lanthanum hexaboride (LaB6) in Pm-3m, #221 (+3% strain along the [001] axis, no transverse cell relaxation) was studied in SevenNet-0 (machine-learned potential), where its ΔE vs. the undeformed cell equals 8.783 meV per atom and its applied uniaxial stress (σ > 0 for tension) equals 8.996 GPa.
CuAu-ordered AlGaAs2 was studied in HSE06@PBE, where its calculated smallest direct gap equals 1.825 eV.
Ag2BC2 in I4/mmm (on the lattice of Sc2BC2) was studied in r²SCAN, where its calculated Eg equals 0.0 eV.
BeCdSeTe in Pmm2 was studied in GGA-PBE, where its calculated Eg equals 0.9 eV.
Within GGA-PBEsol, Au2SnIn in P3m1 (remark: doubtful) is found to have an electronic DOS in a window of about ±0.2 eV centered on the Fermi energy of 0.373 states/eV per atom.
Experimentally, Sn (I41/amd) has a volume of 27.05 Å³/atom (diffraction). Within GGA-PBEsol, beta-elemental tin in I4_1/amd, #141 is found to have an average volume per atom of 27 Å³ per atom.
Heusler TiRu2Al in Fm-3m was studied in GGA-PBEsol, where its density equals 8.416 g/cm3, its mean NN distance equals 2.609 Å, its a equals 6.024 Å and its average distance from the Ti site to its 8 nearest neighbors equals 2.609 Å.
cubic cerium(IV) oxide (+2.25% (001) biaxial strain, out-of-plane dimension fixed) was studied in GGA-PBEsol, where its hole eff. mass (directional harmonic avg.) equals 1.434 mₑ, its ΔE vs. the undeformed cell equals 17.26 meV per atom and its average in-plane stress (tensile positive) equals 9.512 GPa.
In experiments on InP (F-43m), the volume is 25.41 Å³/atom (diffraction). zinc-blende indium monophosphide was studied in DFT-LDA, where its average volume per atom equals 25 Å³ per atom.
Mg6Sb3As in Cm, #8 was studied in GGA-PBEsol, where its average volume per atom equals 25 Å³ per atom.
the Ti-Ag-Ir-Al compound TiAgIrAl in F-43m, #216 was studied in WC, where its calculated Eg equals 0.0 eV.
LaCd2Ge2 in P-3m1 was studied in r²SCAN, where its formation energy from the elements equals -0.4 eV atom⁻¹.
Within PET-OMAD-S (machine-learned potential), TaTiC2 in P-4m2 is found to have a formation energy from the elements of -0.2 eV atom⁻¹.
In the lab, ZnGa2Se4 (defect stannite, I-42m) shows a bulk modulus of 47 GPa (powder, 300 K, high-pressure X-ray diffraction). defect chalcopyrite zinc selenogallate was studied in PET-OMAD-S (machine-learned potential), where its bulk modulus B equals 41 GPa.
gallium aluminum nitride (GaAl2N3) in P3m1, #156 was studied in GGA-PBEsol, where its elastic stiffness constant C33 equals 424.4 GPa, its elastic stiffness constant C44 equals 98.01 GPa, its ν (Hill average) equals 0.258, its Vickers hardness (empirical model) equals 17.26 GPa, its speed of sound (longitudinal, polycrystalline) equals 9.071 km/s and its transverse sound velocity vt of the polycrystalline aggregate equals 5.183 km/s.
yttrium gallium nitride (YGaN2) in P-4m2, #115 (-0.75% (110) biaxial strain) was studied in GGA-PBEsol, where its ν (Hill average) equals 0.393, its speed of sound (longitudinal, polycrystalline) equals 5.831 km/s, its transverse sound velocity vt of the polycrystalline aggregate equals 2.450 km/s and its Debye temperature (elastic) equals 339.1 K.
elemental potassium (K) in Im-3m, #229 ([110] axis strained uniaxially by -2%) was studied in PBE+D4, where its electronic DOS in a window of about ±0.2 eV centered on the Fermi energy equals 0.738 states/eV per atom, its average vF equals 8.331 10⁵ m/s, its ΔE vs. the undeformed cell equals -1.391 meV per atom and its applied uniaxial stress (σ > 0 for tension) equals 0.061 GPa.
In experiments on unstrained Nb2AlC (P63/mmc), the resistivity is 29 μΩ cm (300 K) and the resistivity is 29.4 μΩ cm (ceramic). niobium aluminum carbide (Nb2AlC) in P6_3/mmc, #194 (same cell size and shape as Nb2SC) was studied in GGA-PBEsol, where its ab-plane electron-phonon resistivity at 300 K equals 16.19 micro-ohm cm, its 300 K lattice-scattering resistivity along c equals 17.77 micro-ohm cm, its electron-phonon coupling parameter equals 0.284 and its mean free path le of conduction electrons at 300 K equals 9.328 nm.
Within HSE06@PBE, LiBeAs in P4/nmm (on the lattice of LiBeP) is found to have a calculated smallest direct gap of 2.013 eV.
Within MS2, BAlN2 in P-4m2 is found to have an average volume per atom of 8 Å³ per atom.
Within PBE+SOC, the Al-Nb-Ru compound AlNbRu2 in P4/mmm, #123 is found to have a calculated Eg of 0.0 eV.
MgSe2 in Pa-3 (on the lattice of MgTe2) was studied in HSE06@PBE, where its calculated Eg equals 2.3 eV.
B2AsSb in P-4m2, #115 (+3% (100) biaxial strain) was studied in PET-OMat-S (machine-learned potential), where its ΔE vs. the undeformed cell equals 22.83 meV per atom and its average in-plane stress (tensile positive) equals 7.244 GPa.
MoSi3C4 in P3m1 was studied in rSCAN, where its electronic DOS in a window of about ±0.2 eV centered on the Fermi energy equals 0.159 states/eV per atom.
As measured, CdS (P63mc) has a band gap of 2.42 eV (bulk). Within LDA (VWN), rock-salt cadmium(II) sulfide in Fm-3m, #225 is found to have a calculated Eg of 0.0 eV.
Experimentally, NbAs (Weyl semimetal phase, I41md) has a Debye temperature of 450 K (single crystal, calorimetric, thermal relaxation calorimetry). niobium monoarsenide (NbAs) in P6_3/mmc, #194 was studied in GGA-PBEsol, where its Debye temperature (elastic) equals 361.8 K.
Within PET-MAD-S 1.6 (machine-learned potential), TiNb2C3 in P-3m1 is found to have an arithmetic mean of the Voigt and Reuss shear moduli of 163.2 GPa, a Young's modulus E in the Hill approximation of 399.2 GPa, an elastic stiffness constant C11 of 450.8 GPa, an elastic stiffness constant C12 of 120.4 GPa, an elastic stiffness constant C13 of 152.8 GPa and an elastic stiffness constant C33 of 408.0 GPa.
In the lab, KBiS2 (R-3m) shows a volume of 27.18 Å³/atom (293 K, diffraction). KBiS2 in R-3m was studied in PET-OMAD-S (machine-learned potential), where its average volume per atom equals 27 Å³ per atom.
tin silicide (SnSi3) in P-4m2, #115 (+1.5% (001) biaxial strain, out-of-plane dimension fixed) was studied in r²SCAN, where its calculated Eg equals 0.5 eV.
Hf2CN in P4/mmm, #123 was studied in GGA-PBEsol, where its density equals 13.47 g/cm3, its mean NN distance equals 2.276 Å, its C–neighbour distance averaged over the 6 closest atoms equals 2.277 Å and its N–neighbour distance averaged over the 6 closest atoms equals 2.277 Å.
Within GGA-PBEsol, potassium tin arsenide (KSnAs) in P6_3mc, #186 is found to have an elastic stiffness constant C33 of 39.51 GPa, an elastic stiffness constant C44 of 15.74 GPa, a ν (Hill average) of 0.245, a speed of sound (longitudinal, polycrystalline) of 3.460 km/s, a transverse sound velocity vt of the polycrystalline aggregate of 2.010 km/s and a Debye temperature (elastic) of 211.4 K.
RhCuAl2 in P4/mmm was studied in PET-OMAD-S (machine-learned potential), where its average volume per atom equals 13 Å³ per atom.